Computed values

Hg4CdSeTe4 (R3m) (shear strain of +1.2% between the [11-20] and [0001] directions) was studied in DFT (PBEsol) (remark: without LO-TO splitting), where its highest zone-center phonon equals 160 cm⁻¹.
AuRhO2 (P63/mmc) was studied in DFT (PBEsol) (remark: without LO-TO splitting), where its highest zone-center phonon equals 634 cm⁻¹.
Experimentally, Gd2O3 (Ia-3) has a highest zone-centre phonon of 569 cm⁻¹ (powder, Raman). Within PET-OMat-S (machine-learned potential), A-Gd2O3 (remark: without LO-TO splitting) is found to have a highest zone-center phonon of 459 cm⁻¹.
Hf3S5Se (R3) was studied in optB88-vdW (remark: without LO-TO splitting), where its highest zone-center phonon equals 323 cm⁻¹.
In experiments on unstrained SiS2 (bulk chain structure of edge-sharing tetrahedra, Ibam), the highest zone-centre phonon is 630 cm⁻¹ (Raman). CdI2-type SiS2 (+0.5% axial strain in the [11-20] direction) was studied in rev-vdW-DF2 (remark: without LO-TO splitting), where its highest zone-center phonon equals 556 cm⁻¹.
CdZn2STe2 (I-4m2) was studied in r2SCAN meta-GGA (remark: without LO-TO splitting), where its highest zone-center phonon equals 256 cm⁻¹.
HfTiO4 (P21/m) was studied in DFT (PBEsol) (remark: without LO-TO splitting), where its highest zone-center phonon equals 982 cm⁻¹.
MgCdZn3S5 (R3m) ((0001)-plane biaxial strain: +1%) was studied in DFT (PBEsol) (remark: without LO-TO splitting), where its highest zone-center phonon equals 386 cm⁻¹.
ordered In0.25Ga0.75N (R3m) was studied in GFN1-xTB (tight binding) (remark: without LO-TO splitting), where its highest zone-center phonon equals 510 cm⁻¹.
LaRu2SiAs (I4mm) ((001)-plane biaxial strain: +1%) was studied in r2SCAN meta-GGA (remark: without LO-TO splitting), where its highest zone-center phonon equals 361 cm⁻¹.
Cu2CdSiSeTe3 (Cm) (-2% axial strain in the [100] direction) was studied in HSE06 hybrid DFT (remark: without LO-TO splitting), where its highest zone-center phonon equals 390 cm⁻¹.
Within PET-OMat-S (machine-learned potential), Ag3VTe4 (P-43m) ((110)-plane biaxial strain: -2%) (remark: without LO-TO splitting) is found to have a highest zone-center phonon of 256 cm⁻¹.